DFT results

HSE06, with r2SCAN's spin-orbit correction run on Ga3ScS6 (R3) finished: calculated absorber band gap in the cell = 1.97 eV
HSE06, with r2SCAN's spin-orbit correction run on Pt3Cs2Se4 (Fmmm) finished: calculated absorber band gap in the cell = 2.24 eV
HSE06, with r2SCAN's spin-orbit correction run on ordered CdTe0.8Se0.2 (P3m1) finished: calculated absorber band gap in the cell = 0.92 eV; vs experiment: CdTe0.8Se0.2 (alloy, F-43m): band gap = 1.43 eV (photoluminescence)
HSE06, with r2SCAN's spin-orbit correction run on Mg2Cd3TeS4 (P21), light: lamp, lifetime: 1, gap: HSE06, bands: semilocal finished: calculated absorber band gap in the cell = 2.66 eV